Calculated properties

[HSE] ZnSr2O2Br2 (space group C2/m, no. 12): calculated Eg = 5.1 eV
[optB86b-vdW] Zr3C2N (space group I4/mmm, no. 139): mean atomic volume = 13 Å³/atom
[PBEsol+D3] Al2Sr3As3P (space group C2, no. 5), uniaxial strain ∥ [100]: -2.4%: calculated smallest direct gap = 1.246 eV
[r²SCAN] CdHgC4N4S4 (space group I-4): ρ_calc = 3.160 g/cm3, mean nearest-neighbour (NN) spacing = 1.476 Å, unit cell dimension a = 11.63 Å, mean shortest distance from S to any other atom = 1.636 Å [experiment: density 3.3 g/cm³ (single crystal, measured density), a = 11.487 Å (X-ray diffraction)]
[r²SCAN] Cu2SrF6 (space group P-31m, no. 162): ρ_calc = 4.341 g/cm3, mean nearest-neighbour (NN) spacing = 2.061 Å, unit cell dimension a = 5.341 Å, c-axis lattice parameter = 5.089 Å, mean Cu-site bond distance (CN = 6) = 2.012 Å
[DD-r2SCANH] rock-salt ZnO: calculated Eg = 3.2 eV [experiment: ZnO (wurtzite, P63mc): band gap 3.2 eV]
[GGA-PBEsol] AlSc5YN7 (space group R3m, no. 160), uniaxial strain ∥ [1-100]: -1%: E_strain = 1.262 meV atom⁻¹, uniaxial stress (+ tensile, − compressive) = -3.638 GPa
[MACE-MPA-0 (machine-learned potential)] In2Cu2Ni2TiZr (space group P-4m2, no. 115): elastic tensor component C44 = 83.47 GPa, Voigt-Reuss-Hill Poisson ratio ν_VRH = 0.316, polycrystalline longitudinal elastic wave velocity vl = 5.000 km s⁻¹, polycrystalline transverse sound velocity = 2.595 km s⁻¹, Debye temperature ΘD from the average sound velocity = 346.6 K
[r²SCAN] Mo4ZrSc (space group F-43m, no. 216): ρ_calc = 7.938 g/cm3, mean nearest-neighbour (NN) spacing = 2.830 Å, unit cell dimension a = 7.577 Å, mean Zr-site bond distance (CN = 16) = 3.177 Å
[r2SCAN+rVV10] scheelite SrWO4 (space group I41/a): enthalpy of formation = -2.9 eV atom⁻¹ [experiment: formation enthalpy -1639 kJ/mol (298 K, Barin's thermochemical tables)]
[HSE] SiSn (space group P63mc), -1% biaxial strain in the (0001) plane: unit cell dimension a = 4.203 Å, c-axis lattice parameter = 27.89 Å, ρ_calc = 4.570 g/cm3, mean nearest-neighbour (NN) spacing = 2.583 Å, minimum distance from Sn to its nearest neighbors = 2.583 Å, longest Sn–X distance (X = first-shell neighbor) = 2.611 Å
[AM05] Cd3STe2 (space group Imm2, no. 44), (001) plane strained biaxially by -3%: mean atomic volume = 30 Å³/atom
[GGA-PBEsol] Cs3Fr3H2Br4 (space group C2/m, no. 12): electron effective mass m* = 0.44 m_e
[SCAN] AlB3NAs3 (space group Pm, no. 6): density of states within about 0.2 eV of the Fermi energy = 0.214 states/eV per atom
[r²SCAN] TiSiO4 (space group I-4, no. 82) (remark: doubtful): orientationally averaged effective hole mass (harmonic average) = 1.655 m_e
[PBEsol+SOC] NbW2Pd3 (space group P4/mmm): calculated Eg = 0.0 eV